Computed values

DFT (PBEsol) predicts that TaNbN2 (P-6m2) (+3.6% uniaxial strain along [1-100]) has a V/N of 10.9 Å³ per atom. DFT (PBE) gives carborundum (SiC) (Imm2) a V/N of 10.7 Å³ per atom. In the lab, SiC (R3m) shows a volume of 10.36 Å³/atom (diffraction). SevenNet-0 (machine-learned potential) gives TaSi5C3Ge3 (Cm) a V/N of 15.2 Å³ per atom. DFT (PBE) gives MgKSb (P4/nmm) a V/N of 32.6 Å³ per atom. As measured, it has a volume of 31.65 Å³/atom (diffraction). DFT-LDA gives Al2NP (R3m) a V/N of 14.6 Å³ per atom. DFT (PBEsol) predicts that Ta2TiC3 (I4/mmm) has a V/N of 10.7 Å³ per atom. DFT-LDA predicts that hcp metallic silver (P63/mmc) has a V/N of 16.0 Å³ per atom. Measurements on Ag (P63/mmc) find a volume of 17.81 Å³/atom (diffraction). DFT (PBEsol) predicts that Pd2SiO4 (Fd-3m) has a V/N of 10.9 Å³ per atom. MACE-MPA-0 (machine-learned potential) predicts that BaFe2HfO6 (R3) has a V/N of 12.9 Å³ per atom. PET-MAD-S 1.6 (machine-learned potential) gives HfGe3O8 (Cmmm) (-1.2% biaxial strain in the (001) plane) a V/N of 10.0 Å³ per atom. PET-MAD-S 1.6 (machine-learned potential) predicts that beryllium telluride (BeTe) (F-43m) has a V/N of 22.7 Å³ per atom. DFT (PBEsol) gives Al2Ta3Sc3N2 (Amm2) (+3% uniaxial strain along [100]) a V/N of 15.5 Å³ per atom. SevenNet-0 (machine-learned potential) predicts that Ni4CaSrAs4 (C2/m) (+1% uniaxial strain along [100]) has a V/N of 17.3 Å³ per atom. SevenNet-l3i5 (machine-learned potential) gives Hf2W2AlC3 (P-3m1) (-1.5% biaxial strain in the (0001) plane) a V/N of 13.4 Å³ per atom. MACE-MPA-0 (machine-learned potential) gives dilanthanum tricarbide (La2C3) (I-43d) a V/N of 17.2 Å³ per atom. In the lab, it shows a volume of 17.14 Å³/atom (diffraction). DFT-LDA predicts that AlB5As6 (Amm2) has a V/N of 18.7 Å³ per atom. MEAM (force field) gives Mn3Fe5 (Cmm2) a V/N of 11.9 Å³ per atom. rev-vdW-DF2 predicts that oxygen (O) (P3221) has a V/N of 12.0 Å³ per atom. Stillinger-Weber (force field) predicts that HgZnS2 (P63mc) has a V/N of 22.3 Å³ per atom. DFT (PBEsol) gives Sn2GeSiO8 (C2) a V/N of 15.8 Å³ per atom. PET-OMAD-S (machine-learned potential) predicts that PbMgSSe (R3m) (-0.8% biaxial strain in the (11-20) plane) has a V/N of 22.6 Å³ per atom. DFT (PBE) gives thallium arsenic selenide (Tl3AsSe3) (R3m) a V/N of 31.3 Å³ per atom. Experiment gives Tl3AsSe3 (R3m) a volume of 28.50 Å³/atom (diffraction). DFT (PBE) predicts that Sn2ZrHfO8 (Pmmm) has a V/N of 12.8 Å³ per atom. DFT (PBE) predicts that cadmium selenate (CdSeO4) (Cmcm) (+1.5% uniaxial strain along [100]) has a V/N of 15.2 Å³ per atom. DFT-LDA gives SnSi4Ge5 (I-4) (+1.6% uniaxial strain along [001]) a V/N of 21.9 Å³ per atom. r2SCAN meta-GGA gives Ti4CoAlN2 (P-6m2) (at 4.5 GPa) a V/N of 12.0 Å³ per atom. PET-MAD-S 1.6 (machine-learned potential) gives Ga6AlAs6Sb (Cm) (at 4 GPa) a V/N of 22.4 Å³ per atom. MACE-MPA-0 (machine-learned potential) predicts that GaZn2CuSe4 (R3m) (+2% biaxial strain in the (0001) plane) has a V/N of 24.3 Å³ per atom. CHGNet 0.3.0 (machine-learned potential) gives Cd2Hf3Ca3C2 (P-4m2) (+1.5% biaxial strain in the (001) plane) a V/N of 21.6 Å³ per atom. PET-MAD-S 1.6 (machine-learned potential) predicts that Sn3S2Se (P-3m1) has a V/N of 25.6 Å³ per atom. EAM (force field) gives NiFe7 (P4/mmm) a V/N of 11.5 Å³ per atom. GFN1-xTB (tight binding) gives Ga5InP6 (P3m1) a V/N of 22.9 Å³ per atom.